Experiment gives bulk NbFeSb (F-43m) a band gap of 0.51 eV (at an unstated temperature, from high-temperature transport measurements). Calculations on the niobium iron antimonide half-Heusler(110) surface (8.4 Å thick film) with r2SCAN+rVV10 (remark: doubtful) yield a calculated band-gap energy of 0.00 eV. With DFT-PBEsol, we obtain for the trigonal platinum diantimonide(11$\bar{2}$0) surface in P$\bar{3}$m1, no. 164 (5.9 Å thick film) a surface formation energy of 1.00 J/m^2. With r2SCAN+SOC, we obtain for the WC-type niobium(III) nitride(11$\bar{2}$0) surface (8.8 Å thick film) (remark: doubtful: it includes the strain energy of another functional's geometry) a surface formation energy of 3.20 J/m^2. With r2SCAN+D4, we obtain for a neutral phosphorus vacancy in tetragonal Ca$_4$PBiO in I4mm, no. 107 (35 atoms/cell) a total spin moment per cell of 0.965 Bohr magnetons and a highest spin moment of any atom of 0.100 Bohr magnetons. With DFT-PBE, we obtain for a gallium substitutional on cadmium in tetragonal cadmium thiochromite in I4$_1$/amd, no. 141 (site fraction 1/4) (remark: doubtful: the moment doesn't fit the electron count, so bands are partly filled on this k-mesh) a total spin moment per cell of 23.53 Bohr magnetons and a highest spin moment of any atom of 2.899 Bohr magnetons. With EAM (force field), we obtain for monoclinic Pt$_{12}$PdAu$_2$ in C2/m, no. 12 an atomic volume of 15.3 Å³ per atom. With PBE+D3, we obtain for an indium substitutional on silicon (site 3 of 4) in orthorhombic Si$_7$C$_6$Ge in Imm2, no. 44 (14.3% In doping) an electronic DOS in a window of about ±0.4 eV centered on the Fermi energy of 0.076 states/eV per atom. With DFT-PBEsol, we obtain for the orthorhombic PtPdSi$_2$(100) surface in Pmn2$_1$, no. 31 (7.1 Å thick film) an electron work function of 4.87 eV. Calculations on the orthorhombic TaNbAsP(010) surface in Imm2, no. 44 (8.5 Å thick film) with DFT-PBEsol yield an electronic DOS in a window of about ±0.2 eV centered on the Fermi energy of 0.712 states/eV per atom. With DFT-PBE, we obtain for the orthorhombic ZrTiNbN$_3$(010) surface in Imm2, no. 44 (8.9 Å thick film) a surface formation energy of 1.29 J/m^2. Experimentally, NbSi2 (P6222) has a work function of 4.19 eV (298 K). Calculations on the C40 niobium disilicide(0001) surface (4.4 Å thick film) with DFT-PBEsol yield an electron work function of 4.40 eV. With DFT-PBE, we obtain for the tetragonal cadmium indium selenide(101) surface in I$\bar{4}$2m, no. 121 (15.9 Å thick film) an electron affinity (EA) of 4.90 eV.